compound & space group & system & measured & functional & remark & volume [Å³/atom] \\
\hline
Sn2CuAg5 & Pmm2, no. 25 & - & - & DFT (PBE) & - & 18.7 \\
Ag2CoSn & F-43m & - & - & MACE-MPA-0 (machine-learned potential) & - & 16.9 \\
hexagonal close-packed osmium & - & biaxially strained by +3% in the (11-20) plane & unstrained Os (P63/mmc): volume 13.98 Å³/atom (diffraction) & r2SCAN meta-GGA & - & 14.7 \\
Al3YN4 & P3m1, no. 156 & - & - & r2SCAN meta-GGA & - & 12.2 \\
cobalt monosilicide & P6_3/mmc, no. 194 & starting from the NiAs-type structure & - & DFT (PBE) & - & 12.5 \\
NiRuHf2 & I4/mmm, no. 139 & - & - & PET-OMat-S (machine-learned potential) & - & 16.6 \\
lithium bismuthate & R-3c, no. 167 & under 5 GPa pressure & - & r2SCAN meta-GGA & - & 11.4 \\
SnCdLu & F-43m, no. 216 & - & - & DFT (PBEsol) & - & 25.6 \\
GePb3C4 & R3m, no. 160 & under 15 GPa pressure & - & DFT (PBEsol) & - & 14.4 \\
NbRuSr2O6 & P4/mmm, no. 123 & -2% strain applied along the [001] axis & - & DFT (PBEsol) & - & 12.3 \\
Zn3STe2 & Cm & +3% biaxial strain in the (010) plane & - & PET-OMat-S (machine-learned potential) & - & 27.3 \\
InGaP2 & Pmn21 & -0.75% biaxial strain in the (001) plane & - & r2SCAN meta-GGA & - & 22.7 \\
Sn2STe & P4/mmm, no. 123 & under 0.5 GPa pressure & - & r2SCAN meta-GGA & - & 28.4 \\
NbTi2MoN4 & P4/mmm & - & - & DFT (PBEsol) & - & 9.8 \\
Al2Co3Ti & P-3m1, no. 164 & - & - & DFT (PBEsol) & - & 11.7 \\
SnSi5C6 & R3, no. 146 & - & - & DFT (PBE) & - & 11.4 \\
NbLaBa2O6 & C2/m, no. 12 & biaxially strained by -0.75% in the (010) plane & unstrained NbLaBa2O6 (C2/m): volume 16.10 Å³/atom (diffraction) & r2SCAN meta-GGA & - & 16.0 \\
Fe2OSe & P4/mmm & - & - & r2SCAN+rVV10 & not the ground state; doubtful & 14.3 \\
Si11C & Pm, no. 6 & - & - & Tersoff (force field) & - & 18.0 \\
hcp Re & P63/mmc & at 15 GPa & Re (P63/mmc) at ambient pressure: volume 14.71 Å³/atom (diffraction) & EAM (force field) & - & 14.2 \\
WZrC2 & P-6m2, no. 187 & +2.4% strain applied along the [1-100] axis & - & SevenNet-0 (machine-learned potential) & - & 12.0 \\
dihafnium sulfide & P6_3/mmc, no. 194 & biaxially strained by +1% in the (11-20) plane & - & PET-OMat-S (machine-learned potential) & - & 19.7 \\
Sr6CN2S & P4/mmm & - & - & PET-OMAD-S (machine-learned potential) & - & 24.3 \\
half-Heusler NiScSb & - & - & - & CHGNet 0.3.0 (machine-learned potential) & - & 19.2 \\